r2SCAN+rVV10 predicts that Ba1 Ir1 Si1 [P4/nmm] has a shear modulus of 25 GPa and a Young's modulus of elasticity of 62 GPa.

r²SCAN predicts that UIr2 [Fd-3m] has a shear modulus of 100 GPa and a Young's modulus of elasticity of 260 GPa.

r²SCAN gives Ag2 In3 K1 [Cmcm] a shear modulus of 17 GPa and a Young's modulus of elasticity of 45 GPa.

r²SCAN predicts that Ga1 Mn3 Se8 V1 [R3m] has a shear modulus of 20 GPa and a Young's modulus of elasticity of 54 GPa.

r2SCAN+rVV10 predicts that Pd3 S2 [R32] has a shear modulus of 34 GPa and a Young's modulus of elasticity of 94 GPa.

r2SCAN+U gives delafossite cuprous ferrite a shear modulus of 50 GPa and a Young's modulus of elasticity of 135 GPa.

r2SCAN+rVV10 gives B2 Nb1 Ti1 [Amm2] a shear modulus of 201 GPa and a Young's modulus of elasticity of 475 GPa.

r2SCAN+rVV10 predicts that In2GeTe [P-4m2] has a shear modulus of 21 GPa and a Young's modulus of elasticity of 55 GPa.

r2SCAN+rVV10 predicts that Cd1 Mg5 S6 [C2/m] has a shear modulus of 54 GPa and a Young's modulus of elasticity of 133 GPa.

PBEsol gives HgCd3Se4 [P-4m2] a shear modulus of 15 GPa and a Young's modulus of elasticity of 41 GPa.

r2SCAN+rVV10 gives Al31 Bi16 Co1 P16 [C2] a shear modulus of 34 GPa and a Young's modulus of elasticity of 88 GPa.

r2SCAN+D4 predicts that WNCl3 [P-1] has a shear modulus of 8 GPa and a Young's modulus of elasticity of 19 GPa.

r²SCAN predicts that Ge10 Y11 [I4/mmm] has a shear modulus of 47 GPa and a Young's modulus of elasticity of 118 GPa.

r²SCAN predicts that Al2 C1 S1 [Pna21] has a shear modulus of 73 GPa and a Young's modulus of elasticity of 183 GPa.

r²SCAN predicts that Be1 Ni1 P1 [Pnma] has a shear modulus of 66 GPa and a Young's modulus of elasticity of 172 GPa.

r2SCAN+U predicts that Cs2 Mo3 O10 [C2/c] has a shear modulus of 8 GPa and a Young's modulus of elasticity of 22 GPa.

r²SCAN gives hafnium titanate [Cmmm] a shear modulus of 114 GPa and a Young's modulus of elasticity of 294 GPa.

r2SCAN+rVV10 predicts that ZnGa2GeN4 [Pmn21] has a shear modulus of 108 GPa and a Young's modulus of elasticity of 274 GPa.

r2SCAN+rVV10 gives beta-CsBiS2 [P21/c] a shear modulus of 10 GPa and a Young's modulus of elasticity of 27 GPa.

r²SCAN gives SrCa3Sn4O12 [Pm] a shear modulus of 88 GPa and a Young's modulus of elasticity of 223 GPa.

r²SCAN gives MnGe53 [F-43m] a shear modulus of 49 GPa and a Young's modulus of elasticity of 118 GPa.

r²SCAN predicts that Cd16 Co1 Hg15 O16 Se16 [P1] has a shear modulus of 14 GPa and a Young's modulus of elasticity of 40 GPa.

r²SCAN gives L12 ZrAl3 [Pm-3m] a shear modulus of 75 GPa and a Young's modulus of elasticity of 184 GPa. When ZrAl3 (I4/mmm) is measured, the Young's modulus is 200 GPa (295 K, Berkovich nanoindentation).

r2SCAN+rVV10 gives C14 HfAl2 a shear modulus of 103 GPa and a Young's modulus of elasticity of 244 GPa.

r²SCAN predicts that Ag3 Cu4 [I4/mmm] has a shear modulus of 33 GPa and a Young's modulus of elasticity of 92 GPa.

r²SCAN gives Sc8In7IrF48 [R-3] a shear modulus of 23 GPa and a Young's modulus of elasticity of 44 GPa.

r2SCAN+rVV10 gives Au1 Ga1 Pd2 [P4/mmm] a shear modulus of 47 GPa and a Young's modulus of elasticity of 130 GPa.

r²SCAN predicts that MoPt15B16 [Cm] has a shear modulus of 67 GPa and a Young's modulus of elasticity of 181 GPa.

r2SCAN+U predicts that Ni1 O7 P2 Zn1 [P21/c] has a shear modulus of 62 GPa and a Young's modulus of elasticity of 160 GPa.

r²SCAN gives yttrium scandate [Ibca] a shear modulus of 74 GPa and a Young's modulus of elasticity of 192 GPa.

r2SCAN+rVV10 predicts that Cd24 Hg7 Pd1 Te32 [Cmm2] has a shear modulus of 11 GPa and a Young's modulus of elasticity of 31 GPa.

r2SCAN+rVV10 predicts that Ag3 Li17 Sn6 [P31m] has a shear modulus of 23 GPa and a Young's modulus of elasticity of 54 GPa.